Calculated properties

## monoclinic Cd4S2SeTe (Pm)
Stillinger-Weber (force field) results
modulus of rigidity (Hill average): 31.18 GPa
Young's modulus E in the Hill approximation: 78.38 GPa
ν_VRH: 0.257
v_L (polycrystal): 4.198 km/s
polycrystalline transverse sound velocity: 2.401 km/s
Debye temperature Θ_D from the average sound velocity: 262.7 K

## hexagonal NbRuN2Br2 (P-6m2)
PET-OMat-S (machine-learned potential) results
remark: doubtful: it relaxed to a cell whose proportions differ from the given one's by over 8%
modulus of rigidity (Hill average): 22.37 GPa
Young's modulus E in the Hill approximation: 59.09 GPa
second-order elastic constant C11: 185.2 GPa
second-order elastic constant C12: 70.15 GPa
second-order elastic constant C13: 11.47 GPa
second-order elastic constant C33: 52.91 GPa

## monoclinic TiPtPd2Ge2 (P2/m)
PET-OMAD-S (machine-learned potential) results
modulus of rigidity (Hill average): 33.19 GPa
Young's modulus E in the Hill approximation: 93.17 GPa

## monoclinic Ti2NiCu (P21/m)
PET-OMat-S (machine-learned potential) results
modulus of rigidity (Hill average): 60.62 GPa
Young's modulus E in the Hill approximation: 158.4 GPa
experiment: Ti2NiCu (amorphous): Young's modulus 93 GPa (bulk metallic glass)

## InBNAs (P-6m2)
PBE+D3(BJ) results
modulus of rigidity (Hill average): 25.03 GPa
Young's modulus E in the Hill approximation: 66.19 GPa
second-order elastic constant C11: 300.7 GPa
second-order elastic constant C12: 148.3 GPa
second-order elastic constant C13: 4.77 GPa

## hexagonal Nb4As2O (P-6m2)
MACE-MPA-0 (machine-learned potential) results
modulus of rigidity (Hill average): 25.01 GPa
Young's modulus E in the Hill approximation: 70.61 GPa
second-order elastic constant C11: 154.8 GPa
second-order elastic constant C12: 129.3 GPa
second-order elastic constant C13: 114.7 GPa
second-order elastic constant C33: 171.8 GPa

## rhombohedral Sc2GaAlO6 (R3)
MACE-MPA-0 (machine-learned potential) results
modulus of rigidity (Hill average): 84.44 GPa
Young's modulus E in the Hill approximation: 220.1 GPa
second-order elastic constant C11: 322.0 GPa
second-order elastic constant C12: 149.7 GPa
second-order elastic constant C13: 110.4 GPa
second-order elastic constant C33: 300.7 GPa

## SiSn (P3m1)
r²SCAN results
modulus of rigidity (Hill average): 42.06 GPa
Young's modulus E in the Hill approximation: 103.4 GPa
second-order elastic constant C11: 127.3 GPa
second-order elastic constant C12: 37.83 GPa
second-order elastic constant C13: 23.87 GPa

## Hg2SSe (P-4m2)
r²SCAN+D3(BJ) results
modulus of rigidity (Hill average): 11.69 GPa
Young's modulus E in the Hill approximation: 32.81 GPa
second-order elastic constant C11: 80.51 GPa
second-order elastic constant C12: 37.70 GPa
second-order elastic constant C13: 52.23 GPa
second-order elastic constant C33: 66.26 GPa

## orthorhombic Mn4Ga3Al (Pmmm)
MACE-MPA-0 (machine-learned potential) results
modulus of rigidity (Hill average): 59.70 GPa
Young's modulus E in the Hill approximation: 155.3 GPa

## Fe2Co3Ni3 (P-4m2)
PET-OMat-S (machine-learned potential) results
modulus of rigidity (Hill average): 87.04 GPa
Young's modulus E in the Hill approximation: 224.1 GPa
second-order elastic constant C11: 235.8 GPa
second-order elastic constant C12: 135.9 GPa
second-order elastic constant C13: 149.8 GPa
second-order elastic constant C33: 238.7 GPa

## rhombohedral Cd2SeTe (R3m)
PET-OMat-S+D3(BJ) (machine-learned potential) results
modulus of rigidity (Hill average): 11.74 GPa
Young's modulus E in the Hill approximation: 32.28 GPa
second-order elastic constant C11: 63.46 GPa
second-order elastic constant C12: 33.95 GPa
second-order elastic constant C13: 30.92 GPa
second-order elastic constant C33: 68.42 GPa

## Al6AsSb5 (Cm)
PET-MAD-S 1.6 (machine-learned potential) results
modulus of rigidity (Hill average): 28.90 GPa
Young's modulus E in the Hill approximation: 73.37 GPa
ν_VRH: 0.269
empirical-model Hv: 4.364 GPa
v_L (polycrystal): 4.710 km/s
polycrystalline transverse sound velocity: 2.647 km/s

## rock-salt ZnO (Fm-3m)
PBE+U results
modulus of rigidity (Hill average): 64.08 GPa
Young's modulus E in the Hill approximation: 170.7 GPa
second-order elastic constant C11: 227.0 GPa
second-order elastic constant C12: 139.9 GPa
second-order elastic constant C44: 83.08 GPa
experiment: ZnO (P63mc): Young's modulus 123.5 GPa (polycrystal, 298 K); ZnO (wurtzite, P63mc): shear modulus 43 GPa (single crystal, average computed from measured stiffnesses)

## trigonal GaAl2AsSb2 (P3m1)
GGA-PBE results
modulus of rigidity (Hill average): 31.25 GPa
Young's modulus E in the Hill approximation: 78.08 GPa
second-order elastic constant C11: 97.86 GPa
second-order elastic constant C12: 32.04 GPa
second-order elastic constant C13: 25.16 GPa
second-order elastic constant C33: 106.3 GPa

## spinel CuGa2O4 (Fd-3m)
MACE-MPA-0 (machine-learned potential) results
modulus of rigidity (Hill average): 49.92 GPa
Young's modulus E in the Hill approximation: 134.3 GPa
second-order elastic constant C11: 186.0 GPa
second-order elastic constant C12: 124.5 GPa
second-order elastic constant C44: 69.12 GPa
ν_VRH: 0.346

## orthorhombic Mg3ZnO4 (Cmmm)
optB88-vdW results
modulus of rigidity (Hill average): 106.9 GPa
Young's modulus E in the Hill approximation: 259.7 GPa
E − E(R-3m): -4.47 meV atom⁻¹
ν_VRH: 0.215
v_L (polycrystal): 8.267 km/s

## ScN (Fm-3m), on the lattice of InN
SevenNet-l3i5 (machine-learned potential) results
modulus of rigidity (Hill average): 88.71 GPa
Young's modulus E in the Hill approximation: 208.3 GPa
second-order elastic constant C11: 173.4 GPa
second-order elastic constant C12: 73.04 GPa
second-order elastic constant C44: 129.8 GPa
ν_VRH: 0.174

## hexagonal AuMgPt4 (P-6)
SevenNet-0 (machine-learned potential) results
modulus of rigidity (Hill average): 34.17 GPa
Young's modulus E in the Hill approximation: 96.47 GPa
second-order elastic constant C11: 230.9 GPa
second-order elastic constant C12: 158.1 GPa
second-order elastic constant C13: 153.9 GPa
second-order elastic constant C33: 243.5 GPa

## Hg5Se2Te3 (Cm)
MACE-MPA-0+D3(BJ) (machine-learned potential) results
modulus of rigidity (Hill average): 11.94 GPa
Young's modulus E in the Hill approximation: 32.58 GPa

## monoclinic Sc4GaN5 (C2/m)
PET-MAD-S 1.6 (machine-learned potential) results
modulus of rigidity (Hill average): 142.5 GPa
Young's modulus E in the Hill approximation: 346.6 GPa
ν_VRH: 0.216
v_L (polycrystal): 9.009 km/s
polycrystalline transverse sound velocity: 5.422 km/s
Debye temperature Θ_D from the average sound velocity: 804.0 K

## rhombohedral Zn2SeTe (R3m)
PET-OMat-S (machine-learned potential) results
modulus of rigidity (Hill average): 23.06 GPa
Young's modulus E in the Hill approximation: 59.56 GPa
second-order elastic constant C11: 83.88 GPa
second-order elastic constant C12: 31.47 GPa
second-order elastic constant C13: 26.76 GPa
second-order elastic constant C33: 90.16 GPa

## orthorhombic Mn3Co3In2N2 (Pmmm)
MACE-MPA-0 (machine-learned potential) results
modulus of rigidity (Hill average): 77.96 GPa
Young's modulus E in the Hill approximation: 198.7 GPa

## orthorhombic RuIrO4 (Cmmm)
MACE-MPA-0 (machine-learned potential) results
modulus of rigidity (Hill average): 83.53 GPa
Young's modulus E in the Hill approximation: 225.8 GPa
ν_VRH: 0.352
v_L (polycrystal): 6.383 km/s
polycrystalline transverse sound velocity: 3.051 km/s
Debye temperature Θ_D from the average sound velocity: 459.1 K

## hexagonal-diamond germanium (P63/mmc)
optB86b-vdW results
modulus of rigidity (Hill average): 40.71 GPa
Young's modulus E in the Hill approximation: 100.0 GPa
second-order elastic constant C11: 120.2 GPa
second-order elastic constant C12: 35.03 GPa
second-order elastic constant C13: 24.91 GPa
second-order elastic constant C33: 142.0 GPa
experiment: Ge (Fd-3m): shear modulus 54.5 GPa (isotropic aggregate from single-crystal elastic data), Young's modulus 131.6 GPa (isotropic aggregate from single-crystal elastic constants)

## tetragonal TaP4 (P4/mmm)
MACE-MPA-0 (machine-learned potential) results
modulus of rigidity (Hill average): 68.52 GPa
Young's modulus E in the Hill approximation: 173.3 GPa
highest phonon frequency at q = 0 for the cell used in the calculation: 440.7 cm⁻¹

## tetragonal Pb2TiCrO6 (P4/mmm)
SevenNet-0 (machine-learned potential) results
modulus of rigidity (Hill average): 51.82 GPa
Young's modulus E in the Hill approximation: 139.6 GPa
second-order elastic constant C11: 195.2 GPa
second-order elastic constant C12: 138.2 GPa
second-order elastic constant C13: 127.8 GPa
second-order elastic constant C33: 192.7 GPa

## tetragonal PbCu2S2 (I4/mmm)
AM05 results
modulus of rigidity (Hill average): 27.87 GPa
Young's modulus E in the Hill approximation: 74.85 GPa
second-order elastic constant C11: 130.5 GPa
second-order elastic constant C12: 50.48 GPa
second-order elastic constant C13: 59.12 GPa

## orthorhombic Ca2AgPb (Amm2)
PET-MAD-S 1.6 (machine-learned potential) results
modulus of rigidity (Hill average): 20.25 GPa
Young's modulus E in the Hill approximation: 50.59 GPa
ν_VRH: 0.249
v_L (polycrystal): 3.269 km/s
polycrystalline transverse sound velocity: 1.889 km/s
Debye temperature Θ_D from the average sound velocity: 203.4 K

## indium nitride
PET-OMat-S+D3(BJ) (machine-learned potential) results
modulus of rigidity (Hill average): 57.97 GPa
Young's modulus E in the Hill approximation: 151.2 GPa
second-order elastic constant C11: 213.3 GPa
second-order elastic constant C12: 97.23 GPa
second-order elastic constant C13: 83.26 GPa
second-order elastic constant C33: 207.1 GPa
experiment: C12 104 GPa (298 K); InN (P63mc): C11 225 GPa (film, grazing-incidence inelastic x-ray scattering), C13 108 GPa (film, grazing-incidence inelastic x-ray scattering), C33 265 GPa (film, grazing-incidence inelastic x-ray scattering)

## sulvanite-type copper tantalum sulfide
GGA-PBEsol results
modulus of rigidity (Hill average): 27.48 GPa
Young's modulus E in the Hill approximation: 68.64 GPa
second-order elastic constant C11: 105.1 GPa
second-order elastic constant C12: 15.77 GPa
second-order elastic constant C44: 19.65 GPa

## rhombohedral In4AlN5 (R3m)
MACE-MPA-0 (machine-learned potential) results
modulus of rigidity (Hill average): 51.74 GPa
Young's modulus E in the Hill approximation: 136.3 GPa
second-order elastic constant C11: 202.1 GPa
second-order elastic constant C12: 84.61 GPa
second-order elastic constant C13: 75.36 GPa
second-order elastic constant C33: 250.4 GPa